Calculated properties

GeSn2N4 (P21/m) was studied in mBJ, where its average electron effective mass equals 0.22 m_e.
Within PW91, ZnMgTe2 (R3m) (uniaxially strained by -1.5% along [11-20]) is found to have a calculated energy band gap of 1.3 eV.
SiGe3O8 (Immm) (-1% (001) biaxial strain) was studied in GLLB-SC (remark: doubtful), where its direction-averaged hole mass m_h (harmonic mean) equals 1.532 m_e.
Ga3Li (Pm-3m) was studied in PET-OMat-S (machine-learned potential), where its volume equals 17 A^3/atom.
MgBe3S3Se (R3m) was studied in DFT-PBEsol, where its average electron effective mass equals 0.39 m_e.
AlGaN2 (P3m1) (-2.4% (0001) biaxial strain) was studied in DFT-PBE, where its volume equals 11 A^3/atom.
Co2Rh (C2/m) (uniaxially strained by -2% along [010]) was studied in PET-OMat-S (machine-learned potential), where its volume equals 12 A^3/atom.
In6Cd2PtGd2 (P4/mmm) was studied in PBE+U, where its volume equals 24 A^3/atom.
Within DFT-r2SCAN, Ni6Ge2P (P-62m) (at 2 GPa) is found to have a density of states N(E) averaged over approximately E_F ± 0.2 eV of 0.215 states/eV per atom.
Within DFT (LDA), hexagonal Na3Bi (P63/mmc) is found to have a calculated energy band gap of 0.0 eV. Experiment gives Na3Bi (P63/mmc) a band gap of 0.3 eV (film, 2 layers, 5 K, scanning tunnelling spectroscopy).
Within PBE+D3(BJ), TiSnSe4 (P3m1) (+2.25% uniaxial strain along [0001], other dimensions held) is found to have an average distance from each atom to its closest neighbor of 2.639 Å, a shortest Ti nearest-neighbour distance of 2.587 Å and a largest Ti–ligand distance in the first coordination shell of 2.594 Å.
TiZrC2 (P4/nmm) (on the lattice of HfZrC2) was studied in DFT-PBEsol, where its calculated energy band gap equals 0.0 eV.